Simulation summary

Formula  Symmetry  Theory  Result
(001) InAsO4 surface  I4_1/a, no. 88  band alignment in G0W0 (on r2SCAN's bands)  G0W0 ionization potential 9.79 eV; G0W0 electron affinity of the most stable surface 5.75 eV
Si: silicon with 1 As added and 3 Si removed, in charge state −1, structure 76a90c  -  Ours   (PBEsol)  energy relative to the starting structure -0.52 eV
CaSiF6  R-3, no. 148  an estimate of Ce³⁺'s light (PBEsol ΔSCF and a learned potential's force constants, scaled to measurement)  predicted energy of the 5d–4f luminescence of Ce³⁺ 4.46 eV
K2NiF4-type Sr2SnO4  I4/mmm, no. 139  r2SCAN  volumetric mass density 5.72 g/cm³; cohesive energy per atom 5.24 eV/atom